DFT results

| formula | space group | theory | volume per atom [Å³/atom] | experiment |
|---|---|---|---|---|
| K$_2$CdPb | Cmcm | optB88-vdW | 37.8 | K2CdPb (Ama2): volume 38.04 Å³/atom (diffraction) |